Computed values

galena (PbS) (Fm-3m); HSE; calculated direct band gap 0.754 eV [experiment: smallest direct gap 0.41 eV (rocksalt, 300 K, direct)]
TaSe2 (tantalum selenide) (P6_3/mmc); DFT-LDA; DOS within ~0.2 eV of E_F 0.770 states/eV per atom
ScZnInO4 (scandium zinc indium oxide) (R3m); DFT-LDA; elastic constant C33 243.4 GPa; elastic constant C44 53.86 GPa; polycrystalline Poisson's ratio ν (Hill average) 0.350; polycrystalline longitudinal sound velocity 6.612 km/s; polycrystalline transverse sound velocity 3.174 km/s; Debye temperature from elastic constants 460.6 K
orthorhombic SiS2 (Ibam), (001) plane strained biaxially by +1.6%; PBE+D3(BJ); effective mass of electrons 0.92 mₑ
FePt (Pm-3m); GGA-PBEsol (remark: not the ground state; doubtful); DOS within ~0.2 eV of E_F 1.386 states/eV per atom
ZrSSe (C2/m), ε_[010] = +0.75%, uniaxial; PET-OMat-S+D3(BJ) (machine-learned potential); lowest ω_opt(Γ) (< 0 if imaginary) 67.61 cm^-1
intermetallic AgAl (P-6m2); PET-MAD-S 1.6 (machine-learned potential); mean atomic volume 16.5 A^3/atom [experiment: AgAl (R-3m): volume 17.18 Å³/atom (diffraction)]
BaAl2PbO6 (barium aluminum lead oxide) (P4/mmm), at 1.5 GPa; LAK; DOS within ~0.2 eV of E_F 0.478 states/eV per atom
intermetallic Au3Cu3Sn2 (Amm2), +4.5% [100] uniaxial strain, lateral dimensions fixed; GGA-PBEsol; average nearest-neighbour interatomic distance 2.685 angstrom; shortest Sn–neighbor distance in the first coordination shell 2.763 angstrom; distance from Sn to its farthest first-shell neighbor 3.128 angstrom
intermetallic IrCo (R-3m), ε_[11-20] = -0.8%, uniaxial; AM05 (remark: not the ground state); magnetization M 0.71 μB/atom
HfTi2VSi4 (hafnium titanium vanadium silicide) (Pmm2), at 8 GPa; GGA-PBEsol; calculated electronic band gap 0.00 eV
Na3In2Cl5 (sodium indium chloride) (C2/m), constrained to the Na3Ag2Cl5 lattice; AM05 (remark: doubtful); hole conductivity effective mass (directional harmonic mean) 1.180 mₑ
Sc3AlN4 (R-3m), -1.5% uniaxial strain along [11-20], other dimensions held; DFT-LDA; energy difference ΔE with respect to the unstrained lattice 3.350 meV atom⁻¹; uniaxial stress (+ tensile, − compressive) -7.167 GPa
Hf2TiGeO8 (P2); r²SCAN; shortest Hf–neighbor distance in the first coordination shell 2.032 angstrom; distance from Hf to its farthest first-shell neighbor 2.110 angstrom
Fe3CoPt3Ni5 (Pmm2), +2% biaxial strain in the (001) plane; GGA-PBEsol; DOS within ~0.4 eV of E_F 0.910 states/eV per atom; spin polarisation of the electronic states near the Fermi level -51.93 %; maximum local spin moment 2.954 μ_B; energy difference ΔE with respect to the unstrained lattice 8.752 meV atom⁻¹; ⟨σ_∥⟩ (tension positive) 5.487 GPa
Zr6NiTe2 (zirconium nickel telluride) (P-62m), (10-10) plane strained biaxially by -0.8%; DFT-LDA; calculated electronic band gap 0.00 eV